DFT results

At the AM05 level, TiCr2 (Fd-3m) (+1% uniaxial strain along [111], other dimensions held) shows a computed band gap of 0.00 eV. According to HSE06, CuAl3 (Pm-3n) has a computed band gap of 0.00 eV. According to r2SCANh, Sr3Al2As3P (C2) has a computed band gap of 2.03 eV. According to vdW-DF-cx, SnCl4 (I-42m) has a computed band gap of 2.77 eV. At the DD-r2SCANH level, cinnabar HgTe (-1% biaxial strain in the (11-20) plane) shows a computed band gap of 1.24 eV. In the lab, unstrained HgTe (phase not stated) shows a band gap of 0.0 eV (zero-gap material). According to r2SCANh, NaGeAs (P6₃mc) has a computed band gap of 0.93 eV. According to HSE06, Sc3Co2Ga (P4/mmm) (-1.2% uniaxial strain along [001]) has a computed band gap of 0.00 eV. At the PBEsol level, Rb₂PdOSe (Imm2) shows a computed band gap of 0.90 eV. According to HSE12s, MoInZn₂ (P4/mmm) has a computed band gap of 0.00 eV. According to HSE06, Ti₃NbRu (R3m) has a computed band gap of 0.00 eV. At the r2SCAN+SOC level, ZnGePAs (R3m) (at 1 GPa) shows a computed band gap of 0.00 eV. According to MN15, ordered Ga₀.₅Al₀.₅As₀.₇₅Sb₀.₂₅ (Cmm2) (+3% uniaxial strain along [010], other dimensions held) has a computed band gap of 2.13 eV. According to B3LYP, BaWF₆ (R3̄m) (remark: doubtful: a missing or small moment may come from starting with too little spin, or none) has a computed band gap of 1.84 eV. At the HSE06 level, ordered Cs₀.₂₅K₀.₇₅H (I4/mmm) shows a computed band gap of 3.51 eV. At the r2SCAN0+SOC level, Sr₂MgS₃ (P3̄m1) shows a computed band gap of 4.39 eV. At the HSE06 level, HfPd₂Ag (P4/mmm) shows a computed band gap of 0.00 eV. According to rMS-RPBEl, AuCd (Pnma) has a computed band gap of 0.00 eV. At the r2SCAN level, InAl₂N₃ (P3m1) shows a computed band gap of 1.59 eV. According to LDA, KAuC₂ (P4/mmm) has a computed band gap of 1.63 eV. According to PBEsol0+SOC, Pb₂Hg₂Zn₃Te₇ (R3m) (on the lattice of Cd2Hg2Zn3Te7) has a computed band gap of 1.34 eV. According to SCAN, PbZn3Se2STe (Cm) (on the lattice of CdZn3Se2STe) has a computed band gap of 0.68 eV. At the HSE06 level, LaZnAl (Imm2) (+1% biaxial strain in the (001) plane) shows a computed band gap of 0.00 eV. According to HISS, Ta₃N (P6̄m2) has a computed band gap of 0.00 eV. At the v2-sregTM level, Ca₃CdO₄ (Pmmm) (-1.5% biaxial strain in the (001) plane) shows a computed band gap of 2.48 eV. At the r2SCAN+D3(BJ) level, CdSb-type ZnAs (-1.6% uniaxial strain along [010]) shows a computed band gap of 0.63 eV. In the lab, unstrained ZnAs (Pbca) shows a band gap of 0.9 eV (diffuse reflectance). At the sX-LDA level, Hg4SeSPo2 (I-4) shows a computed band gap of 0.00 eV. According to DD-RSH-CAM, Ba₂ZnO₂Br₂ (C2/m) has a computed band gap of 6.63 eV. According to HSE06, DyCoSi (P4/nmm) has a computed band gap of 0.00 eV. At the DD-RSH-CAM level, K₂CdGeS₄ (C2) (on the lattice of K2CdSnS4) shows a computed band gap of 4.16 eV. At the GW (G0W0 from HSE06) level, Cd₂SnO₄ (Pbam) shows a computed band gap of 2.14 eV. At the r2SCAN level, WMo₂Ru₂ (Fmm2) shows a computed band gap of 0.00 eV. According to HSE06, SrZrO₃ (P6₃/mmc) has a computed band gap of 4.95 eV.